Relaxed structures from a DFT study of I on Sb's site in AlSb (F-43m)

They can include metastable forms and reference structures, such as a clean host or a free molecule. Learned potentials proposed many of the starting structures, and made any amorphous part.

A periodic cell (Al27ISb26, charge +2), relaxed in r2SCAN+rVV10:
54
Lattice="9.2372 0 -9.2372 0 9.2372 -9.2372 9.2372 9.2372 0" pbc="T T T"
I 10.771 10.728 -16.948
Sb 13.881 13.879 -16.881
Sb 16.921 16.915 -16.901
Sb 16.936 13.877 -13.852
Sb 10.744 7.681 -13.841
Sb 7.684 10.746 -13.84
Sb 13.885 10.833 -13.829
Sb 10.838 13.882 -13.83
Sb 13.867 16.951 -13.848
Al 6.161 6.171 -12.316
Al 9.253 9.251 -12.287
Al 12.317 12.312 -12.269
Sb 10.727 4.64 -10.804
Sb 7.693 7.713 -10.785
Sb 13.852 7.701 -10.77
Sb 4.632 10.745 -10.791
Sb 10.782 10.779 -10.759
Sb 16.911 10.826 -10.804
Sb 7.702 13.847 -10.773
Sb 13.863 13.877 -10.777
Sb 10.813 16.912 -10.797
Al 9.242 6.203 -9.239
Al 6.187 9.249 -9.226
Al 12.317 9.233 -9.237
Al 9.236 12.31 -9.239
Al 15.354 12.307 -9.233
Al 12.303 15.362 -9.223
Sb 7.673 4.644 -7.755
Sb 4.636 7.677 -7.734
Sb 10.78 7.712 -7.699
Sb 7.715 10.778 -7.695
Sb 13.837 10.777 -7.701
Sb 10.776 13.832 -7.699
Al 3.081 3.076 -6.156
Al 12.32 6.206 -6.16
Al 9.238 9.232 -6.163
Al 15.37 9.25 -6.173
Al 6.205 12.313 -6.161
Al 9.255 15.363 -6.172
Al 6.159 6.153 -6.14
Al 9.066 3.275 -5.984
Al 3.253 9.084 -5.989
Sb 4.615 4.613 -4.622
Sb 7.706 7.697 -4.628
Sb 10.774 10.774 -4.641
Al 6.157 3.092 -3.078
Al 3.1 6.156 -3.078
Al 9.217 6.151 -3.081
Al 6.16 9.205 -3.081
Al 12.304 9.25 -3.108
Al 9.244 12.308 -3.124
Al 3.239 3.256 -0.159
Al 9.077 9.085 -0.166
Al 6.158 6.153 -0.021

A periodic cell (Al27ISb26), relaxed in r2SCAN+rVV10 with forces of up to 0.12 eV/Å left:
54
Lattice="9.2372 0 -9.2372 0 9.2372 -9.2372 9.2372 9.2372 0" pbc="T T T"
Al 15.414 15.409 -18.419
I 10.713 10.699 -17.003
Sb 13.846 13.838 -16.882
Sb 16.927 16.972 -16.882
Al 15.404 12.308 -15.364
Al 12.326 15.407 -15.386
Al 18.449 15.397 -15.418
Sb 10.756 7.704 -13.86
Sb 7.693 10.79 -13.85
Sb 10.834 13.84 -13.861
Sb 13.925 10.766 -13.785
Sb 16.944 13.869 -13.845
Sb 13.87 16.952 -13.844
Al 6.164 6.166 -12.31
Al 12.349 6.199 -12.294
Al 9.25 9.265 -12.302
Al 12.35 12.309 -12.305
Al 9.292 15.414 -12.298
Sb 10.749 4.64 -10.804
Sb 7.699 7.721 -10.775
Sb 4.628 10.783 -10.792
Sb 10.789 10.796 -10.769
Sb 7.726 13.9 -10.752
Sb 13.871 13.869 -10.765
Sb 10.83 16.973 -10.782
Sb 13.87 7.717 -10.724
Sb 17.024 10.831 -10.688
Al 12.296 15.397 -9.263
Al 9.244 6.185 -9.231
Al 12.311 9.248 -9.226
Al 6.171 9.265 -9.225
Al 9.238 12.323 -9.238
Al 15.385 12.301 -9.249
Sb 7.68 4.636 -7.722
Sb 4.614 7.705 -7.719
Sb 10.788 7.708 -7.691
Sb 7.706 10.796 -7.686
Sb 13.843 10.798 -7.686
Sb 10.773 13.873 -7.702
Al 3.085 3.117 -6.154
Al 9.253 9.247 -6.168
Al 15.376 9.248 -6.156
Al 9.167 3.187 -6.078
Al 6.186 6.2 -6.131
Al 3.193 9.184 -6.042
Sb 4.633 4.652 -4.61
Sb 7.753 7.719 -4.609
Sb 10.788 10.799 -4.633
Al 6.185 3.132 -3.056
Al 12.316 9.244 -3.103
Al 9.222 12.3 -3.093
Al 6.277 9.215 -2.964
Al 8.19 8.144 -1.047
Al 3.167 3.194 -0.09

A periodic cell (Al27ISb26, charge -2), relaxed in r2SCAN+rVV10:
54
Lattice="9.2372 0 -9.2372 0 9.2372 -9.2372 9.2372 9.2372 0" pbc="T T T"
Sb 13.912 13.965 -16.924
Sb 16.854 16.892 -16.86
Al 9.668 10.793 -15.838
Al 15.344 12.304 -15.384
Al 12.186 15.302 -15.34
Al 18.413 15.367 -15.336
Al 15.278 18.383 -15.299
Al 11.916 9.495 -15.202
Sb 10.589 13.612 -14.045
Sb 7.776 10.634 -13.929
Sb 13.792 10.811 -13.807
Sb 16.864 13.844 -13.798
Sb 13.709 16.862 -13.782
Sb 10.698 7.626 -13.747
Al 9.374 15.396 -12.373
Al 15.398 9.269 -12.333
Al 18.446 12.298 -12.285
Al 12.236 12.413 -12.32
Al 9.136 9.135 -12.192
Al 15.312 15.383 -12.238
Sb 4.938 10.85 -11.101
Sb 10.749 4.7 -10.829
Sb 13.856 7.724 -10.781
Sb 10.742 10.763 -10.776
Sb 7.768 13.913 -10.81
Sb 16.871 10.811 -10.731
Sb 13.744 13.9 -10.685
Sb 7.613 7.62 -10.625
Sb 10.624 17.091 -10.644
Al 6.151 3.184 -9.177
Al 3.016 6.3 -9.174
Al 6.054 9.271 -9.187
Al 12.297 9.25 -9.219
Al 9.23 12.323 -9.231
Al 9.18 6.063 -9.111
Al 9.072 0.282 -8.862
I 2.598 10.763 -8.654
Sb 10.758 7.694 -7.684
Sb 7.673 10.793 -7.688
Sb 13.859 10.768 -7.673
Sb 10.747 13.884 -7.67
Sb 7.888 4.362 -7.528
Sb 4.489 7.826 -7.527
Al 6.222 6.136 -6.287
Al 12.309 12.32 -6.157
Al 9.207 9.229 -6.14
Sb 4.652 4.661 -4.685
Sb 7.686 7.672 -4.61
Sb 10.756 10.792 -4.609
Al 6.426 3.186 -3.341
Al 3.108 6.171 -3.103
Al 3.033 0.043 -2.993
Al 3.633 3.542 -0.558
Al 6.202 6.199 -0.026

A periodic cell (Al27ISb26, charge -2, atomic moments summing to 0.6 μB), relaxed in r2SCAN+rVV10:
54
Lattice="9.2372 0 -9.2372 0 9.2372 -9.2372 9.2372 9.2372 0" pbc="T T T"
I 10.773 12.04 -16.939
Sb 14.017 13.975 -16.942
Sb 17.037 16.928 -16.886
Al 12.31 15.331 -15.402
Al 15.407 18.402 -15.4
Al 18.416 15.272 -15.318
Sb 13.586 10.557 -14.125
Sb 10.746 7.688 -13.935
Sb 7.686 10.72 -13.831
Sb 16.902 13.669 -13.808
Sb 13.867 16.87 -13.846
Sb 10.768 13.973 -13.695
Al 12.326 12.197 -12.423
Al 9.252 9.162 -12.312
Al 15.403 9.475 -12.309
Al 6.169 12.274 -12.309
Al 15.401 15.29 -12.312
Al 12.316 18.404 -12.303
Sb 10.805 4.73 -10.925
Sb 7.698 7.625 -10.774
Sb 13.917 7.763 -10.819
Sb 4.649 10.722 -10.787
Sb 10.774 10.742 -10.783
Sb 13.903 13.67 -10.811
Sb 7.701 13.848 -10.777
Sb 10.832 16.928 -10.674
Sb 17.211 10.556 -10.499
Al 12.397 15.272 -9.293
Al 6.279 2.957 -9.234
Al 9.261 6.087 -9.218
Al 6.163 9.163 -9.218
Al 12.332 9.203 -9.24
Al 9.241 12.294 -9.235
Al 0.593 9.205 -8.645
Sb 7.554 4.734 -7.674
Sb 4.539 7.691 -7.723
Sb 10.783 7.664 -7.692
Sb 7.693 10.745 -7.699
Sb 13.873 10.742 -7.683
Sb 10.785 13.828 -7.689
Al 2.511 9.203 -6.723
Al 3.095 3.058 -6.142
Al 6.078 6.266 -6.117
Al 9.235 9.203 -6.143
Al 6.05 12.196 -6.147
Al 8.926 3.423 -5.831
Sb 4.637 4.613 -4.603
Sb 7.657 7.763 -4.556
Sb 10.794 10.74 -4.601
Al 3.122 6.265 -3.162
Al 0.004 2.955 -2.958
Al 9.217 6.268 -2.973
Al 3.409 3.423 -0.309
Al 6.263 6.266 -0.024

A periodic cell (Al27ISb26, charge -4), relaxed in r2SCAN+rVV10:
54
Lattice="9.2372 0 -9.2372 0 9.2372 -9.2372 9.2372 9.2372 0" pbc="T T T"
Al 9.24 9.689 -17.923
Sb 13.817 13.875 -16.963
Sb 16.893 16.939 -16.887
Al 9.625 11.235 -15.726
Al 15.309 12.318 -15.397
Al 12.187 15.246 -15.37
Al 9.185 6.183 -15.312
Al 11.779 9.643 -15.343
Al 15.308 18.372 -15.299
Sb 10.584 13.601 -14.014
Sb 7.749 10.647 -13.892
Sb 13.772 10.768 -13.854
Sb 10.783 7.65 -13.751
Sb 16.879 13.826 -13.825
Sb 13.708 16.821 -13.822
Al 15.397 9.286 -12.324
Al 12.247 12.353 -12.331
Al 15.317 15.349 -12.264
Al 9.362 15.384 -12.322
Al 9.199 3.076 -12.249
Al 9.151 9.112 -12.233
Al 12.248 18.437 -12.243
Sb 4.895 10.716 -11.068
Sb 13.845 7.771 -10.758
Sb 10.71 10.757 -10.766
Sb 7.717 13.912 -10.799
Sb 10.744 4.591 -10.706
Sb 7.629 7.587 -10.653
Sb 16.922 10.761 -10.693
Sb 13.752 13.861 -10.696
Sb 10.605 17.082 -10.612
Al 6.154 3.12 -9.184
Al 15.371 6.184 -9.226
Al 3.025 6.278 -9.182
Al 6.058 9.192 -9.186
Al 12.267 9.249 -9.203
Al 9.197 12.332 -9.226
Al 9.154 6.008 -9.128
I 2.706 10.717 -8.701
Sb 10.72 7.662 -7.679
Sb 7.646 10.771 -7.69
Sb 10.729 13.885 -7.658
Sb 13.837 10.75 -7.647
Sb 7.838 4.353 -7.514
Sb 4.477 7.811 -7.52
Al 6.17 6.114 -6.293
Al 3.057 3.082 -6.138
Al 9.182 9.213 -6.125
Sb 4.644 4.647 -4.663
Sb 7.662 7.641 -4.596
Sb 10.742 10.775 -4.588
Al 6.346 3.134 -3.271
Al 3.128 6.078 -2.978
Al 4.156 4.031 -1.126

A periodic cell (Al27ISb26, charge -4, atomic moments summing to 0.6 μB), relaxed in r2SCAN+rVV10 with forces of up to 0.14 eV/Å left:
54
Lattice="9.2372 0 -9.2372 0 9.2372 -9.2372 9.2372 9.2372 0" pbc="T T T"
Al 9.276 9.613 -17.909
Sb 13.886 13.962 -16.934
Sb 16.905 16.928 -16.861
Al 9.758 11.228 -15.864
Al 11.747 9.53 -15.37
Al 15.287 12.299 -15.383
Al 12.189 15.276 -15.363
Al 9.177 6.149 -15.294
Al 15.32 18.383 -15.293
Sb 10.569 13.61 -14.058
Sb 7.851 10.66 -13.986
Sb 13.732 10.729 -13.873
Sb 16.856 13.804 -13.806
Sb 13.707 16.843 -13.813
Sb 10.763 7.615 -13.723
Al 12.229 12.352 -12.365
Al 15.389 9.303 -12.315
Al 9.389 15.409 -12.34
Al 15.304 15.354 -12.257
Al 9.184 3.061 -12.229
Al 9.14 9.114 -12.232
Al 3.032 9.225 -12.228
Sb 4.998 10.701 -11.161
Sb 13.854 7.737 -10.756
Sb 10.719 10.752 -10.772
Sb 7.743 13.91 -10.808
Sb 10.685 4.676 -10.733
Sb 16.933 10.737 -10.657
Sb 13.745 13.837 -10.71
Sb 7.602 7.609 -10.645
Sb 10.628 17.097 -10.598
Al 6.164 3.131 -9.177
Al 15.434 6.208 -9.225
Al 3.019 6.252 -9.197
Al 6.034 9.224 -9.194
Al 12.274 9.238 -9.204
Al 9.203 12.319 -9.225
Al 9.108 6.05 -9.105
I 2.724 10.924 -8.733
Sb 10.715 7.678 -7.674
Sb 7.637 10.775 -7.685
Sb 10.731 13.872 -7.653
Sb 4.431 7.831 -7.552
Sb 13.841 10.752 -7.649
Sb 7.814 4.396 -7.49
Al 6.144 6.161 -6.285
Al 3.063 3.077 -6.129
Al 9.181 9.225 -6.116
Sb 4.645 4.643 -4.643
Sb 7.657 7.66 -4.588
Sb 10.743 10.782 -4.573
Al 6.432 3.126 -3.339
Al 3.106 6.085 -2.989
Al 3.884 3.725 -0.859

A periodic cell (Al27ISb26, charge -3, atomic moments summing to 0.3 μB), relaxed in r2SCAN+rVV10 with forces of up to 0.12 eV/Å left:
54
Lattice="9.2372 0 -9.2372 0 9.2372 -9.2372 9.2372 9.2372 0" pbc="T T T"
Al 9.165 9.612 -17.912
Sb 13.935 13.942 -16.937
Sb 16.857 16.922 -16.844
Al 9.671 11.206 -15.822
Al 15.335 12.267 -15.376
Al 12.195 15.267 -15.367
Al 11.743 9.6 -15.29
Al 18.4 15.379 -15.319
Al 15.284 18.389 -15.281
Sb 10.585 13.597 -14.061
Sb 7.801 10.656 -13.951
Sb 10.693 7.664 -13.759
Sb 13.761 10.751 -13.847
Sb 16.87 13.808 -13.801
Sb 13.707 16.836 -13.791
Al 9.403 15.393 -12.354
Al 15.418 9.281 -12.336
Al 18.443 12.265 -12.267
Al 12.25 12.377 -12.349
Al 9.123 9.141 -12.2
Al 3.005 9.221 -12.213
Al 15.316 15.351 -12.248
Sb 4.946 10.793 -11.125
Sb 10.767 4.688 -10.848
Sb 13.864 7.738 -10.777
Sb 10.734 10.765 -10.777
Sb 7.76 13.912 -10.812
Sb 16.922 10.759 -10.682
Sb 13.749 13.865 -10.692
Sb 7.62 7.593 -10.633
Sb 10.59 17.08 -10.603
Al 6.172 3.151 -9.184
Al 3.023 6.287 -9.184
Al 6.043 9.227 -9.18
Al 12.298 9.257 -9.217
Al 9.223 12.328 -9.226
Al 9.199 6.036 -9.12
I 2.634 10.739 -8.717
Sb 10.763 7.681 -7.688
Sb 7.672 10.769 -7.694
Sb 13.855 10.771 -7.656
Sb 10.739 13.888 -7.659
Sb 7.875 4.376 -7.518
Sb 4.446 7.843 -7.521
Al 6.184 6.157 -6.317
Al 3.065 3.089 -6.141
Al 9.199 9.204 -6.133
Sb 4.656 4.666 -4.672
Sb 7.681 7.643 -4.603
Sb 10.76 10.766 -4.604
Al 6.426 3.164 -3.339
Al 3.102 6.198 -3.113
Al 3.683 3.536 -0.607
Al 6.215 6.217 -0.014

A periodic cell (Al27ISb26, charge -1, atomic moments summing to 0.3 μB), relaxed in r2SCAN+rVV10 with forces of up to 0.14 eV/Å left:
54
Lattice="9.2372 0 -9.2372 0 9.2372 -9.2372 9.2372 9.2372 0" pbc="T T T"
Al 15.426 15.438 -18.411
I 10.769 10.755 -16.961
Sb 13.841 13.836 -16.936
Sb 16.949 17.004 -16.88
Al 15.381 12.319 -15.382
Al 12.309 15.364 -15.402
Al 18.454 15.407 -15.418
Sb 10.769 7.713 -13.866
Sb 10.778 13.834 -13.871
Sb 16.942 13.868 -13.857
Sb 13.851 16.918 -13.86
Sb 7.645 10.777 -13.808
Sb 13.935 10.761 -13.777
Al 6.166 6.163 -12.31
Al 12.343 6.205 -12.289
Al 9.236 9.252 -12.311
Al 12.332 12.319 -12.33
Al 6.184 12.361 -12.291
Al 9.301 15.436 -12.291
Sb 10.794 4.63 -10.79
Sb 7.713 7.699 -10.765
Sb 4.666 10.775 -10.833
Sb 10.777 10.798 -10.781
Sb 7.717 13.92 -10.76
Sb 13.86 13.865 -10.769
Sb 10.832 16.999 -10.766
Sb 13.869 7.731 -10.722
Sb 17.048 10.86 -10.664
Al 9.222 12.331 -9.254
Al 12.296 15.405 -9.26
Al 6.155 3.086 -9.234
Al 9.25 6.148 -9.224
Al 6.166 9.252 -9.243
Al 12.298 9.252 -9.231
Sb 7.688 4.628 -7.678
Sb 4.612 7.713 -7.71
Sb 10.782 7.705 -7.695
Sb 7.692 10.798 -7.701
Sb 13.841 10.797 -7.687
Sb 10.769 13.869 -7.707
Al 9.245 9.254 -6.18
Al 3.091 3.122 -6.147
Al 6.186 6.205 -6.134
Al 3.188 9.207 -6.055
Al 15.366 9.243 -6.142
Al 9.124 3.088 -6.047
Sb 4.636 4.663 -4.602
Sb 7.755 7.731 -4.611
Sb 10.786 10.798 -4.634
Al 0.001 3.087 -3.085
Al 12.33 9.242 -3.109
Al 6.308 9.225 -2.935
Al 8.193 8.164 -1.046
Al 3.195 3.092 -0.119

A periodic cell (Al27ISb26, charge +1, atomic moments summing to 0.2 μB), relaxed in r2SCAN+rVV10:
54
Lattice="9.2372 0 -9.2372 0 9.2372 -9.2372 9.2372 9.2372 0" pbc="T T T"
I 10.768 10.717 -16.946
Sb 13.869 13.871 -16.919
Sb 16.914 16.912 -16.908
Sb 16.935 13.868 -13.856
Sb 13.86 16.935 -13.857
Sb 10.747 7.684 -13.845
Sb 7.672 10.753 -13.83
Sb 13.873 10.827 -13.847
Sb 10.802 13.873 -13.848
Al 6.163 6.168 -12.317
Al 9.242 9.246 -12.296
Al 12.309 12.324 -12.296
Sb 10.756 4.637 -10.796
Sb 7.703 7.699 -10.777
Sb 13.851 7.705 -10.779
Sb 4.648 10.751 -10.814
Sb 10.782 10.781 -10.771
Sb 16.915 10.82 -10.804
Sb 7.696 13.856 -10.784
Sb 13.861 13.869 -10.781
Sb 10.804 16.912 -10.803
Al 9.247 6.176 -9.231
Al 6.183 9.247 -9.24
Al 12.32 9.241 -9.237
Al 9.233 12.316 -9.25
Al 15.374 12.321 -9.232
Al 12.308 15.369 -9.234
Sb 7.683 4.638 -7.722
Sb 4.634 7.685 -7.736
Sb 10.783 7.71 -7.698
Sb 7.71 10.781 -7.702
Sb 13.851 10.781 -7.698
Sb 10.778 13.836 -7.703
Al 3.089 3.082 -6.155
Al 6.159 6.16 -6.153
Al 12.318 6.174 -6.165
Al 9.243 9.242 -6.164
Al 15.378 9.242 -6.161
Al 6.186 12.325 -6.174
Al 9.248 15.369 -6.171
Al 9.07 3.199 -6.002
Al 3.223 9.089 -6.021
Sb 4.62 4.626 -4.622
Sb 7.702 7.706 -4.633
Sb 10.782 10.78 -4.632
Al 6.157 3.087 -3.086
Al 3.09 6.158 -3.08
Al 9.218 6.151 -3.095
Al 6.154 9.219 -3.091
Al 12.315 9.24 -3.104
Al 9.25 12.32 -3.108
Al 3.242 3.196 -0.174
Al 9.083 9.078 -0.156
Al 6.151 6.151 -0.023

A periodic cell (Al27ISb26, charge -1, atomic moments summing to 0.3 μB), relaxed in r2SCAN+rVV10:
54
Lattice="9.2372 0 -9.2372 0 9.2372 -9.2372 9.2372 9.2372 0" pbc="T T T"
I 10.783 10.799 -16.946
Sb 13.868 13.892 -16.927
Sb 16.947 16.975 -16.867
Al 15.388 12.321 -15.404
Al 12.329 15.404 -15.386
Sb 7.714 10.818 -13.877
Sb 16.939 13.836 -13.852
Sb 10.687 7.683 -13.84
Sb 13.893 10.824 -13.824
Sb 10.791 13.892 -13.845
Sb 13.877 16.956 -13.847
Al 9.241 3.075 -12.302
Al 6.17 6.158 -12.321
Al 12.326 6.226 -12.322
Al 9.233 9.283 -12.308
Al 12.32 12.325 -12.328
Al 15.479 9.329 -12.243
Sb 10.777 4.646 -10.782
Sb 7.7 7.725 -10.789
Sb 13.87 7.759 -10.774
Sb 4.608 10.821 -10.77
Sb 10.79 10.798 -10.77
Sb 13.877 13.844 -10.783
Sb 7.711 13.889 -10.773
Sb 10.858 16.977 -10.781
Sb 17.037 10.832 -10.681
Al 6.179 9.282 -9.256
Al 9.235 12.334 -9.251
Al 12.311 15.377 -9.281
Al 6.182 3.078 -9.242
Al 12.34 3.176 -9.244
Al 9.245 6.179 -9.236
Al 15.446 6.237 -9.239
Al 12.324 9.249 -9.23
Sb 4.65 7.683 -7.799
Sb 7.707 4.64 -7.7
Sb 10.791 7.716 -7.696
Sb 7.713 10.798 -7.697
Sb 13.861 10.802 -7.691
Sb 10.789 13.863 -7.704
Al 6.168 6.226 -6.159
Al 9.255 9.249 -6.166
Al 9.209 15.37 -6.178
Al 6.158 0.014 -6.15
Al 3.101 3.105 -6.143
Al 9.245 3.172 -6.139
Al 3.832 8.467 -5.415
Sb 4.631 4.673 -4.62
Sb 7.712 7.762 -4.617
Sb 10.792 10.796 -4.622
Al 3.104 0.016 -3.091
Al 6.171 3.127 -3.078
Al 9.238 6.243 -3.034
Al 8.242 8.203 -1.003

A periodic cell (Al27ISb26, charge -1, atomic moments summing to 0.3 μB), relaxed in r2SCAN+rVV10 with forces of up to 0.12 eV/Å left:
54
Lattice="9.2372 0 -9.2372 0 9.2372 -9.2372 9.2372 9.2372 0" pbc="T T T"
Al 15.317 15.297 -18.353
Sb 17.002 16.984 -17.185
Sb 13.627 13.602 -17.082
I 10.621 10.67 -16.433
Al 12.301 15.266 -15.459
Al 18.327 15.433 -15.508
Al 15.458 18.33 -15.535
Al 15.303 12.306 -15.432
Al 12.445 9.105 -15.12
Al 9.07 12.462 -15.062
Sb 13.912 16.811 -13.99
Sb 10.705 7.61 -13.855
Sb 16.885 13.84 -13.915
Sb 7.634 10.67 -13.843
Sb 13.922 10.781 -13.713
Sb 10.8 13.907 -13.71
Al 6.226 12.334 -12.351
Al 12.444 18.357 -12.418
Al 12.311 6.169 -12.32
Al 9.239 9.203 -12.292
Al 18.386 12.313 -12.318
Al 15.385 15.347 -12.323
Al 15.47 9.219 -12.174
Al 12.326 12.303 -12.212
Al 9.252 15.477 -12.196
Sb 4.745 10.72 -10.914
Sb 10.71 4.683 -10.846
Sb 7.679 7.657 -10.762
Sb 13.856 7.649 -10.736
Sb 10.761 10.74 -10.738
Sb 13.885 13.85 -10.689
Sb 7.69 13.869 -10.739
Sb 10.91 16.963 -10.742
Sb 16.991 10.773 -10.632
Al 6.148 3.042 -9.151
Al 3.097 6.142 -9.165
Al 9.244 6.159 -9.211
Al 12.323 9.205 -9.209
Al 6.191 9.257 -9.238
Al 9.235 12.317 -9.218
Sb 4.626 7.748 -7.672
Sb 10.77 7.683 -7.654
Sb 7.705 10.777 -7.659
Sb 10.76 13.856 -7.659
Sb 7.714 4.612 -7.646
Sb 13.832 10.751 -7.644
Al 6.16 6.178 -6.121
Al 9.263 9.252 -6.108
Al 12.285 12.292 -6.129
Sb 4.614 4.615 -4.615
Sb 7.715 7.712 -4.567
Sb 10.794 10.763 -4.531
Al 1.138 1.054 -1.097
Al 2.887 2.807 -0.359

A periodic cell (Al27ISb26, charge -2), relaxed in r2SCAN+rVV10 with forces of up to 0.15 eV/Å left:
54
Lattice="9.2372 0 -9.2372 0 9.2372 -9.2372 9.2372 9.2372 0" pbc="T T T"
Al 15.215 15.257 -18.36
Sb 16.838 16.872 -17.115
Sb 13.648 13.611 -16.952
I 9.558 10.367 -16.295
Al 9.206 6.301 -15.454
Al 15.406 12.364 -15.35
Al 12.271 15.295 -15.412
Al 15.397 18.34 -15.45
Sb 10.933 7.855 -14.071
Sb 13.887 10.763 -13.851
Sb 17.016 13.909 -13.895
Sb 13.853 16.822 -13.898
Sb 7.445 10.733 -13.677
Sb 10.731 13.888 -13.735
Al 9.313 9.217 -12.43
Al 9.261 3.173 -12.284
Al 12.158 6.199 -12.343
Al 3.173 9.168 -12.336
Al 12.327 12.271 -12.302
Al 15.435 15.353 -12.327
Al 15.394 9.222 -12.249
Al 9.216 15.48 -12.176
Sb 7.845 7.617 -10.848
Sb 13.826 7.629 -10.78
Sb 4.703 10.684 -10.753
Sb 10.761 10.754 -10.768
Sb 17.002 10.79 -10.776
Sb 13.877 13.825 -10.772
Sb 7.66 13.88 -10.702
Sb 10.855 16.993 -10.693
Sb 10.955 4.465 -10.647
Al 9.351 6.074 -9.275
Al 6.325 9.153 -9.309
Al 3.15 6.153 -9.208
Al 12.331 9.209 -9.24
Al 9.254 12.329 -9.215
Al 15.419 12.27 -9.222
Al 3.033 11.531 -8.89
Sb 7.643 4.692 -7.708
Sb 4.711 7.729 -7.739
Sb 10.772 7.689 -7.674
Sb 7.707 10.785 -7.679
Sb 13.856 10.754 -7.672
Sb 10.788 13.89 -7.677
Al 3.245 9.775 -6.742
Al 3.083 3.083 -6.142
Al 6.13 6.207 -6.115
Al 9.26 9.265 -6.125
Al 8.822 3.33 -5.792
Sb 4.573 4.668 -4.587
Sb 7.713 7.72 -4.578
Sb 10.812 10.777 -4.556
Al 6.045 3.151 -2.956
Al 0.96 0.96 -0.482

A periodic cell (Al27ISb26, charge -2, atomic moments summing to 0.6 μB), relaxed in r2SCAN+rVV10 with forces of up to 0.12 eV/Å left:
54
Lattice="9.2372 0 -9.2372 0 9.2372 -9.2372 9.2372 9.2372 0" pbc="T T T"
Al 15.377 15.404 -18.278
Sb 13.616 13.578 -17.128
Sb 17.16 17.121 -17.106
I 10.065 10.886 -15.833
Al 9.255 6.244 -15.459
Al 6.284 9.241 -15.473
Al 15.327 12.343 -15.477
Al 12.336 15.278 -15.511
Sb 16.97 13.843 -13.973
Sb 13.938 16.848 -14.029
Sb 10.883 7.73 -13.929
Sb 13.859 10.746 -13.91
Sb 10.794 14.015 -13.711
Sb 7.443 10.814 -13.586
Al 12.437 18.391 -12.454
Al 9.289 9.24 -12.398
Al 12.319 12.28 -12.358
Al 15.447 15.355 -12.402
Al 9.248 3.124 -12.332
Al 15.401 9.279 -12.262
Al 12.247 6.137 -12.246
Sb 7.803 7.616 -10.856
Sb 13.89 7.659 -10.752
Sb 10.785 10.768 -10.789
Sb 13.924 13.799 -10.837
Sb 10.895 16.952 -10.835
Sb 10.875 4.43 -10.66
Sb 4.558 10.686 -10.749
Sb 17.057 10.756 -10.743
Sb 7.666 13.922 -10.695
Al 6.252 9.183 -9.356
Al 9.315 6.076 -9.265
Al 12.34 9.216 -9.253
Al 0.631 9.617 -9.264
Al 15.451 12.267 -9.251
Al 12.373 15.35 -9.322
Al 9.244 12.323 -9.248
Al 2.625 11.449 -9.05
Sb 4.683 7.678 -7.815
Sb 7.623 4.701 -7.692
Sb 10.78 7.685 -7.71
Sb 7.691 10.763 -7.736
Sb 13.875 10.773 -7.701
Sb 10.809 13.876 -7.73
Al 3.132 9.319 -6.427
Al 3.092 3.088 -6.165
Al 9.249 9.252 -6.175
Al 6.11 6.228 -6.137
Al 8.7 3.584 -5.552
Sb 4.583 4.663 -4.594
Sb 7.691 7.745 -4.604
Sb 10.808 10.768 -4.625
Al 9.208 6.265 -2.972
Al 5.974 3.168 -2.869

A periodic cell (Al27ISb26, charge -3, atomic moments summing to 0.4 μB), relaxed in r2SCAN+rVV10:
54
Lattice="9.2372 0 -9.2372 0 9.2372 -9.2372 9.2372 9.2372 0" pbc="T T T"
Al 15.411 15.412 -18.461
I 10.813 12.024 -17.016
Sb 13.873 13.889 -16.916
Sb 16.982 16.905 -16.911
Al 15.251 12.185 -15.401
Al 12.282 15.338 -15.38
Al 15.416 18.401 -15.387
Al 18.393 15.29 -15.32
Sb 13.574 10.53 -14.119
Sb 10.747 7.662 -13.904
Sb 13.859 16.865 -13.853
Sb 7.645 10.763 -13.807
Sb 16.887 13.652 -13.834
Sb 10.745 13.92 -13.721
Al 12.305 12.167 -12.418
Al 9.217 9.158 -12.345
Al 15.362 9.436 -12.3
Al 15.385 15.266 -12.328
Al 12.333 18.395 -12.296
Al 18.455 12.19 -12.196
Sb 10.731 4.658 -10.817
Sb 7.672 7.619 -10.796
Sb 13.879 7.728 -10.808
Sb 10.745 10.711 -10.78
Sb 13.879 13.656 -10.818
Sb 7.698 13.845 -10.767
Sb 4.523 10.7 -10.682
Sb 10.812 16.909 -10.699
Sb 17.174 10.532 -10.521
Al 6.126 9.145 -9.26
Al 12.369 15.263 -9.297
Al 9.2 6.098 -9.219
Al 12.304 9.177 -9.236
Al 15.483 12.169 -9.244
Al 9.223 12.279 -9.239
Al 0.553 9.185 -8.652
Sb 7.549 4.683 -7.678
Sb 4.528 7.671 -7.731
Sb 10.738 7.654 -7.68
Sb 7.656 10.723 -7.716
Sb 13.85 10.714 -7.68
Sb 10.755 13.825 -7.689
Al 2.473 9.182 -6.72
Al 12.308 12.282 -6.156
Al 6.061 6.227 -6.142
Al 9.204 9.211 -6.135
Al 9.044 3.285 -5.977
Sb 4.602 4.603 -4.628
Sb 7.632 7.736 -4.565
Sb 10.783 10.729 -4.59
Al 3.07 6.164 -3.097
Al 6.03 3.071 -2.959
Al 9.212 6.232 -2.993
Al 4.093 4.146 -1.046
